Computed values

1. ordered Si0.5Ge0.3Sn0.2 in R3m: LDA θD from the mean sound velocity 337.0 K
2. Si2GeP4 in P21/m, under uniaxial strain of +1.5% in the [001] direction: r2SCAN cell volume per atom 22 Å³/atom
3. GeBi2Se2Te2, sheet: HSE06@PBE calculated direct gap Eg,dir 0.632 eV
4. LaLuAl2O6 in Imm2: HSE06 calculated band gap 6.1 eV
5. LiCuZrS3 in Cmcm: PBE calculated direct gap Eg,dir 0.503 eV
6. stishovite (SiO2), [100], [001] shear strain component = +3.6%: PBEsol ΔE vs. the undeformed cell 7.522 meV/atom, shearing stress (τ) 8.402 GPa
7. Co3Ru2PtSi3 in Amm2, on the lattice of Pd3Ru2PtSi3: WC net magnetic moment μ 0.5 μB/atom
8. VTaZrSi6 in P2: PET-OMAD-S (machine-learned potential) (remark: without LO-TO splitting) highest optical phonon frequency at Γ 404 cm^-1
9. Ti2ZrPb3O9 in P4mm: PBE calculated direct gap Eg,dir 2.893 eV
10. ZrTiS2Se2 in P3m1, -1.5% biaxial strain in the (0001) plane: PBE+D3(BJ) a-axis length 3.506 angstrom, unit-cell edge length c 11.65 angstrom, theoretical density 4.836 g/cm³, ⟨dNN⟩ 2.517 angstrom, shortest Zr–neighbor distance in the first coordination shell 2.516 angstrom, maximum first-shell bond length around zirconium 2.660 angstrom
11. Nb2Sr4O9 in P-3m1: SevenNet-l3i5 (machine-learned potential) cell volume per atom 16 Å³/atom
12. Fe3MnGe8 in C222, under uniaxial strain of +1% in the [010] direction: PET-OMat-S (machine-learned potential) cell volume per atom 15 Å³/atom
13. CaTeO4 in P6222: PW91 conduction-band effective mass 0.53 m_0
14. AlTiBi2O6 in P4/mmm: SevenNet-l3i5 (machine-learned potential) polycrystalline shear modulus in the Voigt-Reuss-Hill approximation 61.49 GPa, aggregate Young's modulus Y (VRH) 165.8 GPa, elastic constant C11 278.2 GPa, elastic constant C12 134.3 GPa, elastic constant C13 135.2 GPa, elastic constant C33 272.2 GPa
15. LaSb2 in Cmce: PBEsol theoretical density 7.178 g/cm³, ⟨dNN⟩ 3.045 angstrom, a-axis length 6.322 angstrom, b lattice parameter 6.205 angstrom, unit-cell edge length c 18.04 angstrom, mean distance between the Sb site and its first-shell neighbors 3.405 angstrom; vs experiment: a = 6.316, b = 6.197, c = 18.495 Å (powder X-ray diffraction, on the paper's own axes)
16. MnFePd6 in P4/mmm, on the lattice of MnFeNi6: MS2 net magnetic moment μ 1.0 μB/atom